Simulation summary

Crystal	Symmetry	Functional	Volume [Å³ per atom]	measured
Cu2MoTe5	P1	r²SCAN+rVV10	26.2	-
β-GaTe	-	r²SCAN+rVV10	30.4	GaTe (C2/m): volume = 29.94 Å³/atom (diffraction)
Sn$_{2}$ZnCdSb$_{4}$	I$\bar{4}$m2, #119	r²SCAN+rVV10	26.4	-
Zn$_{4}$CdPd$_{2}$Rh$_{2}$Ni	P4/mmm, #123	r²SCAN	13.8	-
VCrAl	P3m1	r²SCAN	14.2	-
wurtzite-stannite CdCu$_{2}$GeS$_{4}$	-	r²SCAN	19.8	volume = 19.85 Å³/atom (diffraction)
SnCo$_{3}$Si	Pnma, #62	r²SCAN	13.4	-
Fe$_{3}$Si$_{5}$	P$\bar{4}$n2, #118	r²SCAN	11.7	-
Mo2S5	P1	r²SCAN+rVV10	19.7	-
Ru3P4	Pbam	r²SCAN+rVV10	14.6	-
Al$_{3}$BiO$_{6}$	Cmc2$_{1}$, #36	r²SCAN+rVV10	11.7	-
NbCu$_{2}$O$_{3}$	Pca2$_{1}$, #29	r²SCAN	11.6	-
CrCu$_{2}$O$_{5}$	I4$_{1}$/a, #88	r²SCAN+U	11.4	-
Hf$_{2}$O$_{3}$	P$\bar{4}$m2, #115	r²SCAN	11.0	-
GaBiO$_{3}$	I4/m, #87	optB86b-vdW	13.6	-
Al$_{4}$O$_{5}$	P2$_{1}$/c, #14	r²SCAN	9.8	-